{"formula": "Sr2FeBiO6", "sg": "Fm-3m", "xc": "PBEsol", "remark": "not the ground state", "maximum atom-resolved spin moment [μ_B]": 2.453}
{"formula": "ScGa2AlO6", "sg": "R3, no. 146", "case": "-0.75% biaxial strain in the (0001) plane", "xc": "LDA", "cell volume per atom [Å³/atom]": 9.5}
{"formula": "PbAl2SnO6", "sg": "Fm-3m, no. 225", "xc": "PBE", "DOS near E_F (about ±0.2 eV) [states/eV per atom]": 0.426}
{"formula": "ordered Ba0.5Sr0.5RuO3", "sg": "Imm2, no. 44", "case": "+2.4% biaxial strain in the (001) plane, other dimensions held", "xc": "MACE-MPA-0 (machine-learned potential)", "energy difference ΔE with respect to the unstrained lattice [meV per atom]": 15.56, "half-trace of the in-plane stress tensor (compression negative) [GPa]": 7.507}
{"formula": "CoAg", "sg": "P-6m2", "case": "-1% uniaxial strain along [11-20]", "xc": "PW91", "total magnetic moment per atom [μB/atom]": 0.87}
{"formula": "ordered InGa0.5Al0.5O3", "sg": "Cm, no. 8", "xc": "LDA", "electron effective mass [m_e]": 0.21}
{"formula": "In2BAl2N5", "sg": "R3m, no. 160", "xc": "PET-OMat-S (machine-learned potential)", "lowest Γ-point phonon frequency excluding acoustic modes (imaginary reported as negative) [cm-1]": -129.5}
{"formula": "anti-ThCr2Si2-type Er2BiO2", "case": "at 4 GPa", "xc": "PBEsol", "length of lattice vector a [angstrom]": 3.732, "c [angstrom]": 13.44, "ρ_calc [g cm⁻³]": 10.21, "mean nearest-neighbour (NN) spacing [angstrom]": 2.433, "minimum first-shell coordination distance d_min of O [angstrom]": 2.176, "maximum first-shell bond length around oxygen [angstrom]": 2.176, "expt.": "Er2BiO2 (I4/mmm) at ambient pressure: a = 3.846, c = 13.159 Å (295 K, powder X-ray diffraction)"}
{"formula": "Mg5CuO6", "sg": "Cmmm, no. 65", "xc": "BLYP", "DOS near E_F (about ±0.4 eV) [states/eV per atom]": 0.180, "maximum atom-resolved spin moment [μ_B]": 0.000}
{"formula": "Cs3Co2NiF9", "sg": "Cm", "xc": "PBE+U", "total magnetic moment per atom [μB/atom]": 0.13}
{"formula": "LuYO3", "sg": "P63/mmc", "xc": "PET-OMAD-S (machine-learned potential)", "cell volume per atom [Å³/atom]": 14.8}
{"formula": "Zr3MoN2", "sg": "Imm2, no. 44", "xc": "PBE", "DOS near E_F (about ±0.2 eV) [states/eV per atom]": 0.565}
{"formula": "ordered LiTa0.5Nb0.5O3", "sg": "R3, no. 146", "case": "+1.5% biaxial strain in the (11-20) plane", "xc": "HSE06@PBE", "calculated VBM–CBM gap [eV]": 5.36}
{"formula": "KLuS2", "sg": "R-3m", "xc": "vdW-DF", "hole eff. mass (directional harmonic avg.) [m_e]": 0.540}
{"formula": "Mg4MnO5", "sg": "P3m1, no. 156", "xc": "PBE+U", "total magnetic moment per atom [μB/atom]": 0.50}
{"formula": "Ga3P2As", "sg": "I-4m2", "xc": "MACE-MPA-0+D3(BJ) (machine-learned potential)", "cell volume per atom [Å³/atom]": 21.1}